Within DFT-r2SCAN, LaNiBi in F-43m, No. 216 is found to have a mass density of 8.96 g/cm3, an energy relative to competing phases of 115 meV/atom and an atomisation energy per atom of 4.38 eV per atom.

Within DFT-r2SCAN, Ca2MnRuGe2 in P4/nmm, No. 129 is found to have a net magnetic moment μ of 0.00 μB/atom.

Within r2SCAN+rVV10, alpha-lanthanum metaborate (spin polarisation off) is found to have a mass density of 4.25 g/cm3 and an atomisation energy per atom of 7.04 eV per atom. In experiments on LaB3O6 (C2/c), the density is 4.219 g/cm³ (single crystal, calculated from X-ray cell).

Ga4SeS5 in P1 was studied in r2SCAN+rVV10, where its atomic volume equals 22.0 Å3/atom.

Rb5I4Br in Amm2, No. 38 was studied in r2SCAN+rVV10, where its atomic volume equals 50.5 Å3/atom.

Ba2YMoO6 in I4/mmm was studied in r2SCAN+U, where its mass density equals 6.19 g/cm3.

Within HSE06+D3, BaLa2SBr4 in I4/mcm, No. 140 is found to have a theoretical E_gap of 0.35 eV.

Within DFT-r2SCAN, MnRhIr in Imm2, No. 44 is found to have a net magnetic moment μ of 0.00 μB/atom.

Within DFT-r2SCAN, Th2Zn17-type Gd2Fe17 is found to have a net magnetic moment μ of 1.52 μB/atom. Measurements on it find a saturation moment per atom of 1.21 μB (Th2Zn17 type, 4.2 K).

Within DFT-r2SCAN, Ba2MnFeO6 in P4/mmm, No. 123 is found to have a net magnetic moment μ of 0.70 μB/atom.

Within a learned potential, Mn2Rh3Ge in P-3m1, No. 164 is found to have a relative energy of the lowest competing CSP structure (this crystal = 0, both MLIP-relaxed) of 15 meV/atom.

β-lithium metatitanate was studied in DFT-r2SCAN, where its atomic volume equals 8.8 Å3/atom. Experimentally, Li2TiO3 (C2/c) has a volume of 8.86 Å³/atom (diffraction).

RbLa3O5 in P63mc, No. 186 was studied in DFT-r2SCAN, where its net magnetic moment μ equals 0.00 μB/atom.

Within DFT-r2SCAN, GdNbIr2Sb2 in I-42d, No. 122 is found to have an atomic volume of 21.6 Å3/atom.

Within DFT-r2SCAN, Tl2CrNbCl6 in C2/m, No. 12 is found to have a net magnetic moment μ of 0.00 μB/atom.

Rb3La2AuO4 in R-3m, No. 166 was studied in DFT-r2SCAN, where its formation energy equals -2.26 eV per atom.

TlPrHgTe3 in R3m was studied in r2SCAN+rVV10 (remark: 4f moments left out), where its net magnetic moment μ equals 0.00 μB/atom.

Within r2SCAN+D4, S2O2Cl5 in R3, No. 146 is found to have a mass density of 2.07 g/cm3 and an energy relative to competing phases of 144 meV/atom.

CaCuH3 in Pm-3m, No. 221 was studied in DFT-r2SCAN, where its formation energy equals -0.36 eV per atom.

Within r2SCAN+rVV10, Ba2SnTe3 in Imm2, No. 44 is found to have an atomic volume of 40.5 Å3/atom.

Within DFT-r2SCAN, lithium manganese(III) oxide (LiMnO2) in Pmmn, No. 59 is found to have a largest site-resolved magnetic moment of 3.16 μB, a magnetisation μ0M of 0.00 T and an energy of the lowest non-ferromagnetic order relative to the ferromagnetic state of -133 meV per magnetic atom. Measurements on it find an ordered moment of 3.69 μB (for Mn, at 11 K, by neutron diffraction, on a powder).

Cu2IBr in I-42d, No. 122 was studied in r2SCAN+rVV10, where its atomic volume equals 24.4 Å3/atom.

Al3PSe3 in Cm, No. 8 was studied in DFT-HSE06, where its formation energy equals -0.91 eV per atom.

Within DFT-r2SCAN, titanium diphosphide (TiP2) in P-62m, No. 189 is found to have a mass density of 4.03 g/cm3, an energy relative to competing phases of 394 meV/atom, an atomisation energy per atom of 4.31 eV per atom and an electronic DOS g(EF) of 0.55 per eV per atom. As measured, TiP2 (phase not stated) has a density of 4.272 g/cm³ (X-ray).

Within DFT-r2SCAN, Pt2CuZn in P4/mmm is found to have a net magnetic moment μ of 0.00 μB/atom.

Within r2SCAN+U, Ga2Cr3O8 in R-3m, No. 166 is found to have a formation energy of -2.16 eV per atom.

Within DFT-r2SCAN, Fe2In2Cr7S16 in Pm, No. 6 is found to have a theoretical minimum direct band gap of 0.50 eV.

Within DFT-HSE06, elpasolite Rb2NaYbF6 is found to have a largest site-resolved magnetic moment of 0.98 μB, a magnetisation μ0M of 0.07 T and an energy of the lowest non-ferromagnetic order relative to the ferromagnetic state of 0.0 meV per magnetic atom.

Within DD-r2SCANH with spin-orbit coupling, Mg2WTe2Cl4 in R3m, No. 160 is found to have an Eg^dir − Eg (DD-r2SCANH) of 0.00 eV.

cubic sodium antimonate in Fd-3m, No. 227 was studied in DFT-PBEsol, where its atomic volume equals 13.6 Å3/atom. Experiment gives it a volume of 13.27 Å³/atom (diffraction).

Within r2SCAN+rVV10, TlAs2O6 in P-31m is found to have a net magnetic moment μ of 0.00 μB/atom.

Na2CoF6 in P42/mnm, No. 136 was studied in r2SCAN+U, where its net magnetic moment μ equals 0.00 μB/atom.